Relaxed structures from a DFT study of interstitial O in Bi2Te3 (R-3m)

They can include metastable forms and reference structures, such as a clean host or a free molecule. Learned potentials proposed many of the starting structures, and made any amorphous part.

A periodic cell (Bi20OTe30, charge -1, net moment 1 μB), relaxed in DD-RSH-CAM with forces of up to 0.31 eV/Å left:
51
Lattice="-10.9873 3.8061 0 -2.1975 6.3435 -10.4599 -2.1975 -8.8809 -10.4599" pbc="T T T"
Bi -13.237 -0.02 -18.867
Bi -8.817 0.009 -18.89
Te -6.658 -1.334 -17.141
Te -10.995 -1.232 -17.084
Te -13.25 2.491 -17.126
Te -13.161 -2.524 -14.303
Te -8.79 -2.501 -14.304
Te -4.426 -2.486 -14.302
Te -11.008 1.328 -14.293
Te -6.624 1.333 -14.291
Te -13.186 5.092 -14.288
Te -8.789 5.119 -14.234
Bi -11.003 -3.831 -12.579
Bi -4.428 0.017 -12.555
Bi -6.632 -3.802 -12.548
Bi -8.83 0.038 -12.536
Bi -13.234 0.083 -12.526
Bi -11.001 3.819 -12.524
Bi -6.582 3.777 -12.492
Bi -13.184 7.583 -12.525
Te -11.041 -1.385 -10.597
Te -2.274 -1.279 -10.552
Te -8.813 -5.07 -10.454
Te -4.422 -5.06 -10.482
Te -6.634 -1.269 -10.481
Te -8.848 2.498 -10.466
Te -4.373 2.487 -10.451
Te -2.211 6.298 -10.49
Te -11.022 6.314 -10.428
Te -6.63 6.337 -10.43
Bi -11.118 1.118 -8.563
Bi -2.268 -6.42 -8.433
Bi -4.424 -2.556 -8.416
Bi -8.83 -2.544 -8.413
Bi -6.629 1.24 -8.423
Bi -4.445 5.035 -8.424
Bi -2.119 1.154 -8.218
Bi -8.842 5.107 -8.197
O -11.651 2.988 -7.655
Te -2.268 -3.938 -6.712
Te -6.646 -3.825 -6.671
Te -8.899 -0.008 -6.713
Te -2.287 3.792 -6.675
Te -4.459 -0.056 -6.645
Te -6.608 3.73 -6.631
Te -10.945 4.176 -6.125
Te -2.204 -1.218 -3.797
Te -8.755 2.481 -3.832
Te -4.417 2.555 -3.793
Bi -2.245 1.247 -2.064
Bi -6.639 1.243 -2.03

A periodic cell (Bi20OTe30, charge -2), relaxed in DD-RSH-CAM with forces of up to 0.14 eV/Å left:
51
Lattice="-10.9873 3.8061 0 -2.1975 6.3435 -10.4599 -2.1975 -8.8809 -10.4599" pbc="T T T"
Bi -13.193 -0.074 -18.869
Bi -8.743 0.067 -18.887
Te -6.63 -1.351 -17.153
Te -13.181 2.453 -17.154
Te -10.965 -1.274 -17.145
Te -13.143 -2.529 -14.311
Te -4.401 -2.498 -14.339
Te -10.945 1.309 -14.315
Te -6.651 1.328 -14.29
Te -13.16 5.124 -14.324
Te -8.763 -2.482 -14.248
Bi -13.163 0.045 -12.602
Bi -4.408 0.008 -12.602
Bi -10.985 3.821 -12.579
Bi -6.571 -3.786 -12.509
Bi -10.981 -3.743 -12.502
Bi -8.789 0.028 -12.488
Bi -6.594 3.804 -12.469
Bi -13.194 7.609 -12.529
Te -13.22 2.542 -10.765
Te -8.782 -5.062 -10.474
Te -4.362 -5.032 -10.471
Te -11.033 -1.225 -10.474
Te -6.574 -1.239 -10.481
Te -4.374 2.49 -10.472
Te -8.876 2.567 -10.484
Te -11.01 6.303 -10.462
Te -6.546 6.347 -10.476
Te -13.173 10.102 -10.501
Bi -2.197 -6.436 -8.421
Bi -8.768 -2.515 -8.408
Bi -6.709 1.265 -8.444
Bi -4.369 4.986 -8.419
Bi -8.749 5.105 -8.403
Bi -4.079 -2.337 -8.228
Bi -2.203 0.901 -8.161
Bi -11.312 1.426 -8.2
O -2.209 -1.287 -7.697
Te -6.598 -3.814 -6.708
Te -8.866 -0.03 -6.692
Te -2.198 3.738 -6.657
Te -6.61 3.764 -6.68
Te -2.246 -4.122 -6.543
Te -4.662 0.123 -6.529
Te -10.778 3.873 -6.486
Te -6.549 -1.217 -3.78
Te -2.189 -1.22 -3.784
Te -8.736 2.57 -3.762
Te -4.377 2.596 -3.772
Bi -2.173 1.319 -2.059
Bi -6.608 1.256 -2.001
